First-principles data

Task: estimate the PBEsol result for PdPt3Ge2Si2 (Pm, No. 6) (+1% biaxial strain in the (001) plane).
Answer: D(E) averaged from about 0.2 eV below to about 0.2 eV above EF 0.243 states/eV per atom, E_strain 1.912 meV/atom and ⟨σ∥⟩ (tension positive) 2.251 GPa

Task: estimate the PBE result for hexagonal GeSb2Te4 (R-3m) (+3.6% shear strain between [11-20] and [1-100]) (remark: doubtful).
Answer: D(E) averaged from about 0.2 eV below to about 0.2 eV above EF 0.344 states/eV per atom

Task: estimate the PBE result for ScNb3 intermetallic (P2/m, No. 10) (-3% uniaxial strain along [100]).
Answer: V/N 19 Å³/atom

As measured, unstrained LuCo4B (P6/mmm) has a saturation moment per atom of 0.357 μB.
Task: estimate the LDA result for the lutetium cobalt boride LuCo4B (P6/mmm, No. 191) (on the lattice of YCo4B).
Answer: net spin moment 0.5 μB per atom

Task: estimate the PBEsol result for MgCaAsI (Pmm2, No. 25) (+3% biaxial strain in the (001) plane) (remark: doubtful).
Answer: low-frequency dielectric constant 9

Task: estimate the PBE result for Pb2Zn2S3Te (P3m1).
Answer: ΔHf -0.5 eV/atom

Q: What does PBE give for double perovskite InAgCs2F6 (Fm-3m, No. 225) (-1.5% uniaxial strain along [001]) (remark: doubtful)?
A: The hole effective mass (harmonic mean over directions) is 1.898 m_0.

Task: estimate the PBEsol result for the niobium carbide Nb2C (P-3m1, No. 164) (+1% biaxial strain in the (0001) plane).
Answer: D(E) averaged from about 0.2 eV below to about 0.2 eV above EF 0.507 states/eV per atom, E_strain 4.139 meV/atom and ⟨σ∥⟩ (tension positive) 4.744 GPa

Experimentally, WC (P-6m2) has a volume of 10.38 Å³/atom (diffraction).
Task: estimate the PET-OMat-S (machine-learned potential) result for hexagonal WC (P-6m2).
Answer: V/N 11 Å³/atom

Task: estimate the rev-vdW-DF2 result for Ta3WSSe7 (P3m1, No. 156).
Answer: crystal density 8.463 g/cm^3, mean nearest-neighbor separation 2.569 Å, lattice parameter a 3.395 Å, lattice parameter c 25.79 Å and avg. NN distance at the Ta site (6 neighbors) 2.578 Å

Q: What does PBE give for a 2D sheet of BiSb5Te9?
A: The electron effective mass is 0.09 m_0.

Q: What does PBE give for the palladium nickel germanide PdNiGe2 (Pmn21, No. 31) (+1% uniaxial strain along [100], other dimensions held)?
A: The D(E) averaged from about 0.2 eV below to about 0.2 eV above EF is 0.294 states/eV per atom, the E_strain is 0.653 meV/atom and the uniaxial tensile stress (negative in compression) is 1.425 GPa.

Q: What does PBE give for CuSn4 intermetallic (I4/mmm, No. 139) (on the lattice of CuIn4)?
A: The mean nearest-neighbor separation is 3.048 Å and the mean distance between the Sn site and its first-shell neighbors is 3.240 Å.

Q: What does PBE+D3(BJ) give for LiAl intermetallic (P4/mmm, No. 123)?
A: The D(E) averaged from about 0.2 eV below to about 0.2 eV above EF is 0.259 states/eV per atom and the average Fermi velocity is 10.95 10⁵ m/s.

Q: What does PBE give for Bi4NO4Br (C2/m) (-4.5% uniaxial strain along [010])?
A: The E_strain is 14.88 meV/atom and the uniaxial tensile stress (negative in compression) is -5.418 GPa.

Q: What does AM05 give for W5Ge3Si7 (Fmm2) (+1% uniaxial strain along [100])?
A: The D(E) averaged from about 0.4 eV below to about 0.4 eV above EF is 0.173 states/eV per atom.

Task: estimate the PBE result for Hg2Pb2S3Se (R3m, No. 160).
Answer: crystal density 6.379 g/cm^3, mean nearest-neighbor separation 2.695 Å, lattice parameter a 4.293 Å, lattice parameter c 48.49 Å and avg. NN distance at the Pb site (4 neighbors) 2.932 Å

In the lab, unstrained MoN (phase not stated) shows a density of 9180 kg/m³.
Q: What does PBE give for NiAs-type MoN (P63/mmc) (-1.5% uniaxial strain along [1-100])?
A: The lattice parameter a is 2.829 Å, the lattice parameter c is 5.707 Å, the crystal density is 9.145 g/cm^3, the mean nearest-neighbor separation is 2.172 Å, the minimum first-shell distance around Mo is 2.172 Å and the distance from Mo to its farthest first-shell neighbor is 2.176 Å.

Q: What does PBE give for HfZrC2 (P4/mmm)?
A: The V/N is 13 Å³/atom.

Q: What does PW91 give for AuInSn intermetallic (Cm, No. 8) (remark: doubtful: it includes the strain energy of another functional's geometry)?
A: The ΔHf is -0.1 eV/atom.

Experimentally, In2Si2O7 (C2/m) at ambient pressure has a volume of 11.89 Å³/atom (300 K, diffraction).
Task: estimate the rSCAN result for thortveitite-type In2Si2O7 (at 6 GPa).
Answer: V/N 12 Å³/atom

Task: estimate the PBE result for BaGeO2S (P4/mmm, No. 123) (on the lattice of BaTiO2S) (remark: doubtful).
Answer: D(E) averaged from about 0.2 eV below to about 0.2 eV above EF 0.241 states/eV per atom

Task: estimate the PET-OMAD-S (machine-learned potential) result for Ru4CSi3 (R3, No. 146) (remark: without LO-TO splitting).
Answer: highest Γ-point phonon frequency 572 cm^-1

Task: estimate the PBE result for PbSi9 (I-4m2) (remark: doubtful: the gap is so narrow that the bands may be crossed or inverted).
Answer: calculated direct band gap 0.048 eV